{"formula": "Ta3Nb2Ni", "sg": "Cmmm, No. 65", "case": "at the lattice parameters of Ta3V2Ni", "xc": "vdW-DF", "D(E) averaged from about 0.2 eV below to about 0.2 eV above E_F [states/eV per atom]": 0.785}
{"formula": "A15 Ti3Ir", "xc": "GAM", "D(E) averaged from about 0.2 eV below to about 0.2 eV above E_F [states/eV per atom]": 1.311}
{"formula": "Ba2ScC4", "sg": "I4/mmm, No. 139", "xc": "BLYP", "D(E) averaged from about 0.2 eV below to about 0.2 eV above E_F [states/eV per atom]": 0.697}
{"formula": "Co2PtAl4", "sg": "R-3m, No. 166", "xc": "DFT-HSE06", "D(E) averaged from about 0.2 eV below to about 0.2 eV above E_F [states/eV per atom]": 0.263, "polycrystalline shear modulus in the Voigt-Reuss-Hill approximation [GPa]": 102.9, "VRH-averaged elastic modulus E [GPa]": 256.9, "elastic tensor component C11 [GPa]": 321.8, "elastic tensor component C12 [GPa]": 101.0, "elastic tensor component C13 [GPa]": 97.86}
{"formula": "Nb3Co2Al3", "sg": "P-62m, No. 189", "xc": "DFT-PBEsol", "D(E) averaged from about 0.2 eV below to about 0.2 eV above E_F [states/eV per atom]": 0.710, "spin polarisation in the vicinity of the Fermi level [%]": -0.18, "polycrystalline shear modulus in the Voigt-Reuss-Hill approximation [GPa]": 77.20, "VRH-averaged elastic modulus E [GPa]": 201.0, "elastic tensor component C11 [GPa]": 269.1, "elastic tensor component C12 [GPa]": 109.5}
{"formula": "Ti5Ta", "sg": "Amm2, No. 38", "xc": "DFT-PBEsol", "D(E) averaged from about 0.2 eV below to about 0.2 eV above E_F [states/eV per atom]": 1.402}
{"formula": "Gd3In3Si", "sg": "Imm2, No. 44", "xc": "DFT-PBEsol", "remark": "doubtful: the average over energy may be far from the value at the Fermi level itself, and can even change the other way", "D(E) averaged from about 0.2 eV below to about 0.2 eV above E_F [states/eV per atom]": 0.720}
{"formula": "Pb2BiTaO6", "sg": "P4/mmm, No. 123", "case": "under 8 GPa", "xc": "MS2", "D(E) averaged from about 0.2 eV below to about 0.2 eV above E_F [states/eV per atom]": 0.213}
{"formula": "rock-salt UBi", "xc": "HISS", "D(E) averaged from about 0.2 eV below to about 0.2 eV above E_F [states/eV per atom]": 0.060, "spin polarisation in the vicinity of the Fermi level [%]": 70.13, "largest on-site spin moment [Bohr magnetons]": 2.876, "experimental value": "ordered moment 3 μB (for U)"}
{"formula": "Ba2SbSiAs", "sg": "P2_1/m, No. 11", "xc": "DFT-r2SCAN", "remark": "doubtful", "D(E) averaged from about 0.2 eV below to about 0.2 eV above E_F [states/eV per atom]": 0.160}
{"formula": "TaAuCu", "sg": "P4/nmm, No. 129", "xc": "optB88-vdW", "D(E) averaged from about 0.2 eV below to about 0.2 eV above E_F [states/eV per atom]": 0.359}
{"formula": "YCu2GeP", "sg": "I4mm, No. 107", "case": "at the lattice parameters of YRu2GeP", "xc": "vdW-DF2", "remark": "doubtful", "D(E) averaged from about 0.2 eV below to about 0.2 eV above E_F [states/eV per atom]": 0.418}
{"formula": "Ta2Fe3Ni", "sg": "R-3m, No. 166", "case": "moments aligned in the same direction", "xc": "r2SCAN+SOC", "D(E) averaged from about 0.2 eV below to about 0.2 eV above E_F [states/eV per atom]": 0.802, "largest on-site spin moment [Bohr magnetons]": 1.749, "magnitude of the largest atomic orbital magnetic moment [Bohr magnetons]": 0.042}
{"formula": "Mn2AlB2 MAB phase", "sg": "Cmmm, No. 65", "case": "(100) in-plane biaxial strain of -2.4%", "xc": "DFT (LDA)", "D(E) averaged from about 0.2 eV below to about 0.2 eV above E_F [states/eV per atom]": 0.657, "largest on-site spin moment [Bohr magnetons]": 0.000, "experimental value": "unstrained Mn2AlB2 (Cmmm): ordered moment 0.71 μB (for Mn, 1.6 K, neutron powder diffraction)"}
{"formula": "AlB2-type PuB2", "case": "+1% axial strain in the [0001] direction", "xc": "v2-sregTM", "remark": "not the ground state", "D(E) averaged from about 0.2 eV below to about 0.2 eV above E_F [states/eV per atom]": 1.067, "average v_F [10⁵ m/s]": 2.029, "spin polarisation in the vicinity of the Fermi level [%]": 60.77, "largest on-site spin moment [Bohr magnetons]": 3.912}
{"formula": "Hf4GaGeSi2", "sg": "P-6m2, No. 187", "xc": "DFT-HSE06", "D(E) averaged from about 0.2 eV below to about 0.2 eV above E_F [states/eV per atom]": 0.349}
{"formula": "LaPtAu2", "sg": "C2/c, No. 15", "xc": "N12-SX", "D(E) averaged from about 0.2 eV below to about 0.2 eV above E_F [states/eV per atom]": 0.345}
{"formula": "NaAc2RuSe6", "sg": "Fm-3m, No. 225", "xc": "PBEsol+SOC", "remark": "not the ground state; doubtful", "D(E) averaged from about 0.2 eV below to about 0.2 eV above E_F [states/eV per atom]": 0.963}
{"formula": "CuIn4Sb4S", "sg": "R3m", "case": "on the lattice of CdIn4Sb4S", "xc": "DFT-r2SCAN", "D(E) averaged from about 0.2 eV below to about 0.2 eV above E_F [states/eV per atom]": 0.564}
{"formula": "CoAu3Sn4", "sg": "P-3m1, No. 164", "xc": "DFT-HSE06", "D(E) averaged from about 0.2 eV below to about 0.2 eV above E_F [states/eV per atom]": 0.328}
{"formula": "Ta3MoC4", "sg": "I4/mmm, No. 139", "xc": "HISS", "D(E) averaged from about 0.2 eV below to about 0.2 eV above E_F [states/eV per atom]": 0.301}
{"formula": "Mo5Cu3Ni2", "sg": "Cm, No. 8", "case": "under 10 GPa", "xc": "DFT-r2SCAN", "D(E) averaged from about 0.2 eV below to about 0.2 eV above E_F [states/eV per atom]": 0.719}
{"formula": "NiAs-type TiTe", "sg": "P6_3/mmc, No. 194", "case": "under 3 GPa", "xc": "r2SCAN+D3(BJ)-ATM", "D(E) averaged from about 0.2 eV below to about 0.2 eV above E_F [states/eV per atom]": 0.638, "average v_F [10⁵ m/s]": 2.171}
{"formula": "Ti3MnPd4", "sg": "P4/mmm, No. 123", "case": "-2.4% (001) biaxial strain, out-of-plane dimension fixed", "xc": "SG4", "D(E) averaged from about 0.2 eV below to about 0.2 eV above E_F [states/eV per atom]": 0.603, "strain energy [meV atom⁻¹]": 22.35, "average in-plane normal stress (+ tensile, − compressive) [GPa]": -10.78}
{"formula": "ErAuAg", "sg": "I4mm, No. 107", "xc": "DFT-HSE06", "D(E) averaged from about 0.2 eV below to about 0.2 eV above E_F [states/eV per atom]": 0.297, "spin polarisation in the vicinity of the Fermi level [%]": -0.50, "largest on-site spin moment [Bohr magnetons]": 3.021}
{"formula": "PrNi5", "sg": "P6/mmm, No. 191", "xc": "MGGAC", "remark": "doubtful: the cells may differ in a second way, such as a distortion that only some of them made, so their differences needn't come from the stated change", "D(E) averaged from about 0.2 eV below to about 0.2 eV above E_F [states/eV per atom]": 0.700}
{"formula": "Hf3S", "sg": "P6_322, No. 182", "xc": "mBEEF", "D(E) averaged from about 0.2 eV below to about 0.2 eV above E_F [states/eV per atom]": 0.511}
{"formula": "gamma′-TiCo3", "case": "+0.8% axial strain in the [111] direction", "xc": "SOGGA11", "D(E) averaged from about 0.2 eV below to about 0.2 eV above E_F [states/eV per atom]": 1.315, "average v_F [10⁵ m/s]": 2.121, "spin polarisation in the vicinity of the Fermi level [%]": -68.07, "largest on-site spin moment [Bohr magnetons]": 1.073, "strain energy [meV atom⁻¹]": 0.454, "uniaxial stress (tension positive) [GPa]": 2.092}
{"formula": "Sc2Rh4TlAl", "sg": "P4/mmm", "xc": "HSEsol", "D(E) averaged from about 0.2 eV below to about 0.2 eV above E_F [states/eV per atom]": 0.121, "polycrystalline shear modulus in the Voigt-Reuss-Hill approximation [GPa]": 95.25, "VRH-averaged elastic modulus E [GPa]": 243.9, "elastic tensor component C11 [GPa]": 310.8, "elastic tensor component C12 [GPa]": 105.6, "elastic tensor component C13 [GPa]": 136.5}
{"formula": "AgCu3Ga3", "sg": "I4mm, No. 107", "case": "at the lattice parameters of AgCu3Al3", "xc": "DFT-r2SCAN", "remark": "doubtful", "D(E) averaged from about 0.2 eV below to about 0.2 eV above E_F [states/eV per atom]": 0.267}
{"formula": "Ta3WC4", "sg": "Pm-3m, No. 221", "xc": "MS2", "D(E) averaged from about 0.2 eV below to about 0.2 eV above E_F [states/eV per atom]": 0.339}
{"formula": "CoPtSi2", "sg": "Pmc2_1, No. 26", "xc": "rVV10", "D(E) averaged from about 0.2 eV below to about 0.2 eV above E_F [states/eV per atom]": 0.260}